Simulation summary

Calculations on Al5PAsSb3 (space group Imm2, #44) with DSH yield a calculated lowest direct bandgap of 1.749 eV.

Calculations on Mg6TiO8 (space group Fm-3m, #225) (-1.5% [001] uniaxial strain) with DFT-PBEsol yield a lowest ω_opt(Γ) (< 0 if imaginary) of 189.9 cm-1.

Calculations on alpha-copper indium diselenide (at 2 GPa) with DFT (r2SCAN) yield a length of lattice vector a of 5.745 Å, a unit cell dimension c of 11.56 Å, a ρ of 5.857 g/cm^3, a mean nearest-neighbour distance of 2.446 Å, a d_min(In–first shell) of 2.599 Å and a longest In–X distance (X = first-shell neighbor) of 2.599 Å. When CuInSe2 (chalcopyrite, I-42d) at ambient pressure is measured, a = 5.785, c = 11.57 Å (298 K) and the density is 5.89 g/cm³.

Calculations on Ni3RhSi8 (space group Pm-3m, #221) with DFT-PBEsol yield a DOS within ~0.4 eV of E_F of 0.197 states/eV per atom, a polycrystalline shear modulus in the Voigt-Reuss-Hill approximation of 63.89 GPa, a Young's modulus (Voigt–Reuss–Hill average) of 170.3 GPa, an ω_max(Γ) of the simulation cell of 442.5 cm-1, a Poisson's ratio (Voigt–Reuss–Hill average) of 0.333 and an aggregate compressional wave velocity V_P of 7.008 km s⁻¹.

Calculations on TiTa2W (space group P4/mmm, #123) with DFT-PBEsol yield a DOS within ~0.2 eV of E_F of 1.407 states/eV per atom, a mean Fermi velocity ⟨v_F⟩ of 4.098 10⁵ m/s, a polycrystalline shear modulus in the Voigt-Reuss-Hill approximation of 49.07 GPa, a Young's modulus (Voigt–Reuss–Hill average) of 135.8 GPa, an elastic constant C11 of 284.8 GPa and an elastic constant C12 of 169.0 GPa.

Calculations on indium(III) phosphide with PET-OMAD-S (machine-learned potential) yield a volume per atom of 25.4 Å3/atom. Measurements on it find a volume of 25.03 Å³/atom (diffraction).

With BEEF-vdW, we obtain for RhIn2 (space group P4/mmm, #123) an elastic constant C13 of 58.65 GPa, an elastic constant C33 of 173.1 GPa, an elastic constant C44 of 32.29 GPa, a Poisson's ratio (Voigt–Reuss–Hill average) of 0.304, an aggregate compressional wave velocity V_P of 4.025 km s⁻¹ and a S-wave velocity of the polycrystalline material of 2.137 km s⁻¹.

Calculations on Sc2InC (space group R-3m, #166) with hybrid DFT (HSE06) yield a volume per atom of 18.5 Å3/atom.